{"formula": "BaMnF₄", "sg": "Cmc2₁", "case": "ferromagnetic (001) planes stacked antiferromagnetically", "xc": "DFT (r2SCAN)", "magnetic moment [μB/atom]": 0.00}
{"formula": "MnFeCo", "sg": "I4mm", "case": "-1% uniaxial deformation along [110]", "xc": "MEAM (force field)", "volume [Å³/atom]": 11.6}
{"formula": "NaYbS2", "sg": "R-3m", "case": "-1% uniaxial strain along [0001]", "xc": "hybrid DFT (HSE06)", "remark": "4f levels left out", "calculated smallest direct gap [eV]": 4.338}
{"formula": "ordered Sc₀.₂₅In₀.₅Ga₀.₂₅N", "sg": "Cm", "case": "ε_biax = -1.5% in the (001) plane, all other strains zero", "xc": "DFT (LDA)", "calculated band gap [eV]": 1.14}
{"formula": "CaAl₂Ge₂", "sg": "P-3m1", "case": "-0.8% uniaxial deformation along [0001]", "xc": "DFT (LDA)", "density of states within about 0.2 eV of the Fermi level [states/eV per atom]": 0.126, "energy relative to the unstrained cell [meV/atom]": 0.349, "uniaxial stress, positive in tension [GPa]": -0.736}
{"formula": "Cs₂TeBr₃I₃", "sg": "R3m", "xc": "DFT (PBEsol)", "remark": "doubtful", "hole mass (harmonic mean over directions) [m_e]": 1.364}
{"formula": "zinc-blende AlP", "sg": "F-43m", "xc": "rSCAN", "formation energy [eV/atom]": -0.78, "measured": "formation enthalpy -39.8 kcal/mol, or -0.863 eV/atom (298 K)"}
{"formula": "ordered Mg₀.₅Zn₀.₅O", "sg": "Pmc2₁", "xc": "HSEsol", "calculated smallest direct gap [eV]": 3.733, "measured": "Mg0.5Zn0.5O (alloy, P63mc): band gap 4.5 eV (film)"}
{"formula": "YGa₃O₆", "sg": "R3", "case": "(0001) in-plane biaxial strain of -2%", "xc": "DFT (PBE)", "strain normal to the (0001) plane [%]": 1.645}
{"formula": "α-Pt₂Si", "case": "+1% uniaxial deformation along [001]", "xc": "CHGNet 0.3.0 (machine-learned potential)", "volume [Å³/atom]": 15.8, "measured": "unstrained Pt2Si (I4/mmm): volume 15.49 Å³/atom (diffraction)"}
{"formula": "Sn₃S₂Se₄", "sg": "R3", "case": "at p = 0.5 GPa", "xc": "LDA (VWN)", "calculated band gap [eV]": 0.38}
{"formula": "wurtzite GaAs", "sg": "P6₃mc", "xc": "DFT (LDA)", "electron effective mass [m_e]": 0.03, "measured": "GaAs (zincblende, F-43m): electron mass 0.068 m_e"}
{"formula": "Fe₃Sn", "sg": "P6₃/mmc", "case": "at the lattice parameters of Fe₃Ge", "xc": "optB86b-vdW", "density of states within about 0.2 eV of the Fermi level [states/eV per atom]": 0.725, "spin polarisation near the Fermi level [%]": -34.31, "largest spin moment on one atom [μB]": 1.993, "measured": "unstrained Fe3Sn (D0_19, P63/mmc): ordered moment 2.27 μB (for Fe, 77 K)"}
{"formula": "ZrWC", "sg": "P3m1", "xc": "DFT (PBEsol)", "remark": "without LO-TO splitting", "highest zone-center phonon [cm-1]": 631}
{"formula": "TiRu₃Al₆", "sg": "Amm2", "case": "(010) in-plane biaxial strain of +1%", "xc": "DFT (PBEsol)", "volume [Å³/atom]": 14.2}
{"formula": "BaSrHgBi2", "sg": "P3m1", "xc": "PET-OMAD-S (machine-learned potential)", "remark": "without LO-TO splitting", "highest zone-center phonon [cm-1]": 120}